Calculated properties

Formula & Space group & System & Functional & Remark & Result & experiment \\
\hline
AgTaO$_3$ (silver tantalate) & R3c & - & AM05 & - & volume 12.0 Å³/atom & volume 12.10 Å³/atom (diffraction) \\
calcite calcium carbonate & R$\bar{3}$c & - & r2SCANh & - & electronic permittivity 2.56 & electronic permittivity 2.683 (calcite, in the basal plane, extrapolated from visible refractive index, refractive index dispersion) \\
EuF2 & Fm-3m & - & LAK & - & spin moment of Eu 6.81 μB & - \\
orthorhombic CuFe$_2$S$_3$ & - & - & r2SCAN+rVV10 & - & isotropic shear modulus 24.9 GPa; isotropic Young's modulus 67.0 GPa; isotropic Poisson's ratio 0.346; elastic constant C11 116 GPa; elastic constant C12 49.2 GPa; elastic constant C13 51.0 GPa & - \\
BaCuSeF & P4/nmm & - & HSE06+D3 & - & lattice constant a 4.170 Å; lattice constant c 8.987 Å & a = 4.239, c = 9.122 Å \\
rutile cobalt(II) fluoride & - & - & vdW-DF3-opt2 & - & lattice constant a 4.644 Å; lattice constant c 3.221 Å & a = 4.695, c = 3.179 Å (rutile) \\
wurtzite cadmium sulfide & P6$_3$mc & - & hybrid DFT (HSE06) & - & highest phonon at Γ with LO-TO splitting 297 cm⁻¹ & zone-centre LO phonon 319 cm⁻¹ (wurtzite, infrared lattice spectra) \\
scheelite-type lead tungstate & I4$_1$/a & - & vdW-DF-cx & - & volume 14.9 Å³/atom & volume 14.91 Å³/atom (1 K, diffraction) \\
phenacite (beryllium silicate) & - & - & r2SCAN+rVV10 & - & static permittivity 5.9 & static permittivity 6.21 (phenacite, single crystal, at 1 MHz, average over directions, two-terminal with edge corrections) \\
YCl$_3$ (yttrium chloride) & C2/m & - & BEEF-vdW, with its ensemble's spread & - & energy of formation -2.48 eV/atom & formation enthalpy -982 kJ/mol (298 K) \\
Co2B & I4/mcm & - & B3LYP & - & energy of formation 0.05 eV/atom & - \\
witherite (barium carbonate) & Pnma & - & vdW-DF3-opt2 & - & theoretical band gap 4.32 eV & - \\
chalcopyrite zinc silicon phosphide & - & - & optB86b-vdW & - & elastic constant C33 136 GPa; elastic constant C44 70.7 GPa; elastic constant C66 68.8 GPa & - \\
alpha-cadmium sulfate & - & - & vdW-DF3-opt2 & - & theoretical least direct gap 3.48 eV & - \\
defect stannite HgIn$_2$Te$_4$ & - & - & HSEsol & - & lattice constant a 6.170 Å; lattice constant c 12.587 Å & a = 6.186, c = 12.37 Å (defect stannite) \\
Cr7C3 & Pnma & - & BLYP & - & volume 9.7 Å³/atom & volume 9.63 Å³/atom (diffraction) \\
EuIn$_2$As$_2$ & P6$_3$/mmc & - & DFT-PBE & - & energy of formation -0.62 eV/atom & - \\
Na$_3$WO$_4$Cl & P4/nmm & at the r2SCAN geometry & r2SCAN0 & - & theoretical least direct gap 7.39 eV & - \\
zinc-blende CdTe & F-43m & - & hybrid DFT (HSE06) & of the electrons alone, at long wavelengths & refractive index 2.66; birefringence 0.000 & refractive index 2.67 (below the gap) \\
alpha-beryllium hydride & - & - & r2SCAN0 & - & theoretical least direct gap 7.79 eV & - \\
Ruddlesden-Popper Ba$_2$ZrS$_4$ & - & after r2SCAN+rVV10 structural relaxation & r2SCAN+rVV10 with independent particles and HSE06's gap, where absorption reaches 1 per μm & by direct transitions alone, 0.31 eV above the indirect gap & theoretical optical gap 1.67 eV & - \\
scheelite-type BaMoO4 & I41/a & - & vdW-DF2 & - & bulk modulus 58 GPa & bulk modulus 56 GPa (scheelite, high-pressure synchrotron powder X-ray diffraction) \\
tausonite (strontium titanate) & - & - & BLYP & - & elastic constant C33 290 GPa; elastic constant C44 107 GPa; elastic constant C66 107 GPa & C44 123 GPa (cubic, single crystal) \\
CrCl2 & Pnnm & - & r2SCAN0 & - & energy of formation -1.70 eV/atom & formation enthalpy -395.4 kJ/mol, or -1.366 eV/atom (orthorhombic, 298 K) \\